Calculated properties

MoCl3 (R32) was studied in r2SCAN+U+rVV10, where its D_calc equals 3.54 g/cm3 and its ΔE vs. competing phases equals 44 meV atom⁻¹. Experimentally, MoCl3 (phase not stated) has a density of 3.74 g/cm³.

Within r2SCAN, MgRuO4 (magnesium ruthenium oxide) (I41md, no. 109) (remark: the magnetic order is undecided) is found to have a net spin moment of 0.33 μB/atom.

Within PBE, Lu4Pt7Al6 (Im-3m) is found to have an E_f of -1.12 eV per atom.

Within r2SCAN+U, FeO (iron oxide) (P42/mmc, no. 131) is found to have an average volume per atom of 12.2 A^3/atom. In experiments on FeO (R-3m), the volume is 10.04 Å³/atom (12 K, diffraction).

intermetallic Ni2MnGa (Fm-3m, no. 225) was studied in r2SCAN, where its maximum local magnetic moment equals 3.65 μ_B, its magnetization equals 1.15 T, its unsigned degree of spin polarisation at EF equals 57 % and its FM stabilisation energy against the most favourable competing order equals 39.6 meV per magnetic atom. Experiment gives it an ordered moment of 3.05 μB (for Mn, 220 K, powder neutron diffraction) and a saturation magnetisation of 0.603 T (Heusler, 290 K).

Within PBE, NaFe2As2 (sodium iron arsenide) (I4/mmm, no. 139) is found to have a D_calc of 5.24 g/cm3, a ΔE vs. competing phases of 22 meV atom⁻¹, an atomisation energy per atom of 3.62 eV per atom and a density of states at the Fermi energy of 0.58 per eV per atom.

Within r2SCAN, ZnSrOS (P63mc, no. 186) is found to have an E_f of -2.05 eV per atom.

intermetallic La2YNi3Sn3 (C2/m, no. 12) was studied in r2SCAN, where its net spin moment equals 0.00 μB/atom.